Calculated properties

| formula | space group | case | method | remark | result | measured |
|---|---|---|---|---|---|---|
| In2Si2O7 | C2/m | - | LDA | - | mean distance from Si to its 4 nearest neighbours 1.629 Å | - |
| Ru₂N | R3̄m, No. 166 | (112̄0)-oriented surface, 5.4 Å thick film | WC | - | work function 5.5 eV | - |
| NbSi₂C₃ | P3m1, No. 156 | neutral silicon-on-niobium antisite defect, 24-atom supercell | PBEsol | - | density of states within about 0.4 eV of the Fermi level 0.263 states/eV per atom | - |
| ordered Si₀.₅Ge₀.₅ | C2/c, No. 15 | (0 0 1)-oriented surface, film thickness: 9.6 Å, termination: H | LDA | - | ionization potential 4.5 eV | - |
| Ca2MgNi3H9 | P-3m1 | - | PBE | - | density of states within about 0.4 eV of the Fermi level 0.147 states/eV per atom | - |
| A15 Mo3Si | Pm-3n | neutral Mo vacancy, 32-atom cell | LDA | - | density of states within about 0.4 eV of the Fermi level 0.529 states/eV per atom | - |
| InGa₂Al₂Sb₅ | Cm, No. 8 | - | PBE | - | formation energy -0.1 eV per atom | - |
| Cu₆In₃AlGa₂O₁₂ | P3̄1m, No. 162 | - | PBE | doubtful | hole mass (harmonic mean over directions) 3.149 m_e | - |
| NbWS₃Se | P3m1, No. 156 | neutral selenium-on-sulfur antisite defect (site 1 of 3), 24-atom host supercell, chemical potentials taken from the elemental phases | MACE-MPA-0 (machine-learned potential) | doubtful: it includes the strain energy of another functional's geometry | formation energy 0.5 eV | - |
| CdI2-type HfS₂ | - | - | PBE+D3(BJ) | - | calculated smallest direct gap 1.798 eV | - |
| Sb₂Se₂Te | - | isolated sheet, in-plane strain ε_xx = ε_yy = +1.5% | revPBE | - | calculated widest gap near the Fermi level 0.611 eV; calculated gap between filled and empty levels 0.611 eV | - |
| Sr2NI | R-3m | (11-20) surface, 5.9 Å film | PBEsol+D3(BJ) | - | surface energy 1.0 J/m² | - |
| Ti₂PtPdSi₂ | Pmn2₁, No. 31 | - | revTPSS | doubtful: it includes the strain energy of another functional's geometry | formation energy -1.0 eV per atom | - |
| InBP₂ | R3m, No. 160 | - | PBE | - | formation energy 0.2 eV per atom | - |
| purple plague (AuAl₂) | - | (1 1 1)-oriented surface, 3.5 Å thick film | MS2 | doubtful: the k-mesh, or the interpolation on it, may be too coarse | work function 4.2 eV | - |
| HfPdAl | F4̄3m, No. 216 | (1 1 0)-oriented surface, 10.9 Å thick film | PBEsol | - | density of states within about 0.2 eV of the Fermi level 1.201 states/eV per atom | - |
| ordered Al₀.₅Ga₀.₅As | Cm, No. 8 | (0 1 0)-oriented surface, 11.9 Å thick film | optB88-vdW | - | ionization potential 5.3 eV | - |
| delafossite CuRhO₂ | R3̄m, No. 166 | (101̄0)-oriented surface, 5.4 Å thick film | PBE | - | surface energy 1.4 J/m² | - |
| Sr₂CuO₄ | I4/mmm, No. 139 | (0 0 1)-oriented surface, 6.2 Å thick film | PBE | doubtful | density of states within about 0.2 eV of the Fermi level 0.491 states/eV per atom | - |
| Nb₃VO₈ | Immm, No. 71 | - | PBEsol | - | net magnetic moment 0.2 μB per atom | - |
| BiSb₃Se₄Te₂ | - | neutral vacant selenium site (site 3 of 4) in a sheet, 20-atom host supercell, chemical potentials taken from the elemental phases | PET-MAD-S 1.6 (machine-learned potential) | - | formation energy 1.5 eV | - |
| wurtzite GaN | - | (101̄0)-oriented surface, 8.4 Å thick film | PBE | - | surface energy 1.5 J/m² | - |
| rocksalt BaTe | - | - | PBEsol | - | volume 42 Å³ per atom | volume = 42.62 Å³/atom (diffraction) |
| Au | Im3̄m, No. 229 | (0 0 1)-oriented surface, 5.0 Å thick film | PW91 | - | density of states within about 0.2 eV of the Fermi level 0.276 states/eV per atom | - |